Crystal & Symmetry & System & experiment & Method & Remark & Result \\
\hline
Y3Pd2Mg & P4/mmm, no. 123 & - & - & optPBE-vdW & - & density of states within about 0.4 eV of the Fermi energy 0.778 states/eV per atom \\
Zn4S3Te & R3m & Cl substituting for Te (site 2 of 2), 1 in 6 & - & r2SCAN & - & substitution energy 0.29 eV \\
Mg2Sc6C & Fm-3m, no. 225 & N_C, 1 in 4 & - & TM & doubtful: it includes the strain energy of another functional's geometry & substitution energy -2.18 eV \\
ZrNb2Si2C5 & P3m1, no. 156 & Ge_C (next to 3 Nb and 1 Si), 1 in 20 & - & HISS & - & density of states within about 0.4 eV of the Fermi energy 0.177 states/eV per atom \\
Ga3Al2N4P & Cm, no. 8 & Sn_Ga (next to 4 N), 1 in 9 & - & PBEsol & - & density of states within about 0.4 eV of the Fermi energy 0.119 states/eV per atom \\
Cs5KH4F2 & C2/m, no. 12 & - & - & DSH & - & calculated electronic band gap 5.67 eV \\
B2 PdAl & Pm-3m, no. 221 & - & - & TM & - & density of states within about 0.4 eV of the Fermi energy 0.344 states/eV per atom \\
MoCrC2 & P63/mmc, no. 194 & - & - & TPSS & - & density of states within about 0.4 eV of the Fermi energy 0.573 states/eV per atom \\
FeCo4Al3 & P4/mmm, no. 123 & neutral Fe_Al (site 1 of 2), 32-atom cell, from the pure elements & - & PBEsol & - & energy of formation 1.31 eV \\
alpha-PbO2-type tin dioxide & Pbcn, no. 60 & - & a = 4.714, b = 5.727, c = 5.214 Å (powder, X-ray diffraction, on the paper's own axes); SnO2 (tetragonal, P42/mnm): density = 6.85 g/cm³ (298 K) & HSE06 & - & unit-cell parameter a 4.723 Å; lattice parameter b 5.736 Å; c 5.225 Å; density 7.072 g/cm^3; average nearest-neighbor distance 2.031 Å; separation of the closest pair of atoms 2.031 Å \\
WMo2O6(100) slab & P42/mnm, no. 136 & 9.8 Å film & - & HSE03 & - & calculated electronic band gap 0.00 eV \\
AcCN2F(010) slab & P21/m, no. 11 & 8.2 Å film & - & PBEsol & - & γ_surf 0.67 J/m2 \\
CdO (cadmium oxide) & P3m1, no. 156 & Zn_Cd (site 2 of 6), 1 in 24 & undoped CdO (Fm-3m): optical gap = 2.5 eV & HISS & - & calculated largest spacing between adjacent energy levels near the Fermi level 1.815 eV; calculated E_gap (HOMO-LUMO) 1.815 eV \\
Pd2AgSn4 & R-3m & - & - & r2SCAN & - & unit-cell parameter a 4.390 Å; c 27.78 Å \\
Cs2GeBr6(110) slab & Fm-3m, no. 225 & 11.3 Å film & - & HSE03 & doubtful: it includes the strain energy of another functional's geometry & γ_surf 0.08 J/m2 \\
WMoGeSi3(010) slab & Cmcm, no. 63 & 7.9 Å film & - & r2SCAN & - & average nearest-neighbor distance 2.537 Å; film thickness measured between the outermost atomic centers 7.010 Å; separation of the closest pair of atoms 2.438 Å \\
Pd5AgSe & P4/mmm, no. 123 & Pt_Pd (12-fold site), 1 in 20 & - & r2SCAN & - & substitution energy 0.12 eV \\
ZrAuInSn & Pmmm, no. 47 & - & - & HISS & - & density of states within about 0.4 eV of the Fermi energy 0.326 states/eV per atom \\
NaIrS2 & P-3m1 & (10-10) surface, 12.6 Å film & - & PET-MAD-S 1.6+D3(BJ) (machine-learned potential) & - & γ_surf 1.16 J/m2 \\
CsPbBiCl6(11-20) slab & P312, no. 149 & 3.7 Å film & - & r2SCAN & - & CBM depth below vacuum 3.50 eV \\
Zr2Ti3C5 & Immm & (001) surface, 7.9 Å film & - & SOGGA & - & density of states within about 0.2 eV of the Fermi energy 0.372 states/eV per atom \\
ordered Ga0.75Al0.25Se & P63mc, no. 186 & neutral V_Al, 48-atom cell, from the pure elements & - & PET-OMAD-S+D3(BJ) (machine-learned potential) & - & energy of formation 2.91 eV \\
Mg5LaAg4 & P4/mmm & neutral Ag-on-Mg antisite (site 2 of 3), 40-atom cell & - & PBEsol & - & density of states within about 0.4 eV of the Fermi energy 0.432 states/eV per atom \\
Mg2Hg2SeS3 & Pm, no. 6 & - & - & r2SCAN & - & electron effective mass 0.18 m_0 \\
BaCrO4 & I41/amd & (100) surface, 11.7 Å film & bulk BaCrO4 (Pnma): band gap = 2.6 eV & HSE06 & - & calculated electronic band gap 4.06 eV \\
Mn5Ga6(001) slab & Immm, no. 71 & 5.9 Å film & - & HSE06 & doubtful: it includes the strain energy of another functional's geometry & γ_surf 0.69 J/m2 \\
BaMoO4 (barium molybdate) & C2/c, no. 15 & - & BaMoO4 (scheelite, I41/a): optical gap = 4.5 eV (powder, ball-milled 5 h at 500 rpm, crystallite size 24 nm, UV-Vis absorption) & HSE06 & - & calculated largest spacing between adjacent energy levels near the Fermi level 5.552 eV; calculated E_gap (HOMO-LUMO) 5.552 eV \\
Fe6Al2GaB6 & C2/m & - & - & rMS-RPBEl & doubtful: it includes the strain energy of another functional's geometry & formation energy -0.34 eV atom⁻¹ \\
PbSnSTe(010) slab & P21/m, no. 11 & 8.6 Å film & - & LAK & - & valence band maximum below the vacuum level 4.61 eV \\
SnGe2SiSe8 & P-4, no. 81 & As_Se (next to 1 Ge and 1 Si), 1 in 16 & - & r²SCAN+D3(BJ) & - & net spin magnetisation per cell 1 μB; maximum spin magnetic moment on a single atom 0.388 μB \\
Rh2Pd & P-3m1, no. 164 & - & - & LDA & - & density of states within about 0.4 eV of the Fermi energy 1.605 states/eV per atom \\
SrBi2O6 & P-31m, no. 162 & Ba_Sr, 1 in 6 & undoped SrBi2O6 (P-31m): optical gap = 2.0 eV (diffuse reflectance) & HSE06 & - & calculated largest spacing between adjacent energy levels near the Fermi level 2.757 eV; calculated E_gap (HOMO-LUMO) 2.757 eV \\